Computed values

Within r2SCAN+rVV10, WMo2VSeO7 [Cm] is found to have a DOS near E_F (about ±0.4 eV) of 0.168 states/eV per atom. Mo3Si5C8 [P3m1] was studied in DFT-r2SCAN, where its DOS near E_F (about ±0.4 eV) equals 0.378 states/eV per atom. Within DFT-PBE, ordered FeSn0.5Si0.5 [P-6m2, no. 187] (under 6 GPa) is found to have a DOS near E_F (about ±0.4 eV) of 0.897 states/eV per atom, a spin polarization near the Fermi level of -58.10 % and a maximum site-projected spin moment of 1.165 Bohr magnetons. Within DFT (LDA), ZrTi2N3 [C2/m, no. 12] (C2/m atomic arrangement) is found to have a DOS near E_F (about ±0.4 eV) of 0.422 states/eV per atom. Within DFT (LDA), HfMo2ReS8 [P3m1, no. 156] ([0001] axis strained uniaxially by -1.5%) is found to have a DOS near E_F (about ±0.4 eV) of 0.284 states/eV per atom and a maximum site-projected spin moment of 0.001 Bohr magnetons. ordered Ni2Ge0.75Si0.25 [Pmm2, no. 25] ([010] axis strained uniaxially by +0.75%) was studied in DFT (LDA), where its DOS near E_F (about ±0.4 eV) equals 0.560 states/eV per atom. Within DFT-PBE, ordered Ta0.5Nb0.5O2 [P2_1/c, no. 14] (under biaxial strain of -1.5% in the (010) plane, other dimensions fixed) is found to have a DOS near E_F (about ±0.4 eV) of 0.424 states/eV per atom, a total energy per atom referenced to zero strain of 9.373 meV/atom and a mean in-plane stress σ_∥ (positive = tensile) of -8.033 GPa. Experiment gives CoPt (P4/mmm) an ordered moment of 1.7 μB (for Co, on a powder). L10 CoPt [P4/mmm] (spins ferromagnetic) was studied in DFT (LDA), where its DOS near E_F (about ±0.4 eV) equals 1.272 states/eV per atom, its spin polarization near the Fermi level equals -56.27 % and its maximum site-projected spin moment equals 1.835 Bohr magnetons.